DFT-PBEsol run on Co1 O6 Sr2 W1 in No. 225, +1.6% biaxial strain in the (001) plane finished: magnetic moment per atom = 0.30 μ_B/atom
HSE06+D3 run on Hf4SnS7Se3 in P3m1, +1.6% uniaxial strain along [11-20] finished: average volume per atom = 24.0 Å^3/atom
DFT-PBEsol run on Na2 O4 Sc1 Ti1 in No. 10, +1.6% biaxial strain in the (001) plane finished: magnetic moment per atom = 0.12 μ_B/atom
SG4 run on Ba1 Ca2 Cd1 Sn1 Zn2 in No. 160 finished: electronic DOS in a window of about ±0.2 eV centered on the Fermi energy = 0.667 states/eV per atom
vdW-DF-C09 run on LaZnAl2Ga in I4mm finished: heat of formation = -0.50 eV atom⁻¹
DFT-r2SCAN run on Ba1 Mo1 Se3 in No. 194, at 1 GPa finished: volumetric strain = -2.045 %
GFN1-xTB (tight binding) run on ordered Sn0.375Ge0.3125Si0.3125 in No. 156, -1% biaxial strain in the (0001) plane finished: average volume per atom = 26.0 Å^3/atom
DFT-HSE06 run on Ag2 Ge1 S3 in No. 36, +2.4% biaxial strain in the (100) plane finished: average volume per atom = 23.1 Å^3/atom [experiment: unstrained Ag2 Ge1 S3 (Cmc21): volume 22.06 Å³/atom (diffraction)]
rVV10 run on C3H3BrO2 in Cmc21, at 2 GPa finished: average volume per atom = 10.6 Å^3/atom [experiment: C3H3BrO2 (Cmc21) at ambient pressure: volume 12.60 Å³/atom (291 K, diffraction)]
DFT-r2SCAN run on Al1 B3 Sb4 in No. 38 finished: lowest ω_opt(Γ) (< 0 if imaginary) = 47.96 cm-1
DFT-r2SCAN run on Co4 Ir2 Ta1 V3 in No. 26 finished: ρ_calc = 12.66 g/cm3, mean nearest-neighbor separation = 2.379 Å, unit cell dimension a = 5.701 Å, lattice parameter b = 6.636 Å, c lattice constant = 6.615 Å
DFT-r2SCAN run on ordered In0.6Al0.4P0.2Sb0.8 in No. 5, -1.5% biaxial strain in the (001) plane finished: m_h* (harmonic average over directions) = 0.150 m₀, energy difference ΔE with respect to the unstrained lattice = 4.117 meV/atom, avg. in-plane stress (+ = tension) = -1.452 GPa
evGW0@PBEsol run on C18H10Cl2O2S2 in No. 2, at 0.5 GPa finished: calculated bandgap energy = 3.00 eV [experiment: C18H10Cl2O2S2 (P-1) at ambient pressure: optical gap 2.08 eV (295 K, optical spectroscopy)]
HISS run on ordered Ba1.5Sr0.5Ti2O5 in No. 139 finished: calculated bandgap energy = 0.00 eV
SevenNet-l3i5 (machine-learned potential) run on N1 O3 Sc4 in No. 221 finished: average volume per atom = 11.2 Å^3/atom
r2SCAN+D3(BJ) run on C5H5ClIAs in No. 11, at 2 GPa finished: unit cell dimension a = 7.211 Å, lattice parameter b = 6.107 Å, c lattice constant = 8.318 Å, ρ_calc = 2.759 g/cm3, mean nearest-neighbor separation = 1.300 Å, distance from iodine to the closest atom in its first coordination shell = 1.645 Å
DFT (LDA) run on Al2 N4 Sn1 Zn1 in No. 6, -1% biaxial strain in the (001) plane finished: average volume per atom = 11.5 Å^3/atom
PBEsol+DMFT run on CoPd5 in R32, at 6 GPa finished: max. long-lived d moment (PM state) = 1.904 μ_B, maximum instantaneous local moment of a d shell = 2.037 μ_B
DFT-r2SCAN run on Al1 O4 W1 in No. 65 finished: electronic DOS in a window of about ±0.2 eV centered on the Fermi energy = 0.159 states/eV per atom
DFT-PBEsol run on LaMg5 in F-43m finished: average volume per atom = 25.5 Å^3/atom
DFT-HSE06 run on Mn3Sn in Fm-3m, -4.5% uniaxial strain along [001] (remark: not the ground state) finished: calculated bandgap energy = 0.00 eV [experiment: unstrained Mn3Sn (P63/mmc): band gap 0 eV (a metal, no gap)]
DFT-HSE06 run on Ag3 P1 Se4 in No. 31, +1.6% biaxial strain in the (100) plane (remark: doubtful: this method may have relaxed the cell to another structure than the given one) finished: calculated bandgap energy = 1.26 eV
DFT (LDA) run on Mo1 Se4 Ta2 Te2 in No. 156 (remark: doubtful: it includes the strain energy of another functional's geometry) finished: heat of formation = -0.64 eV atom⁻¹
DFT-PBEsol run on HfWO5 in C2/m, +0.5% uniaxial strain along [001] finished: average volume per atom = 14.0 Å^3/atom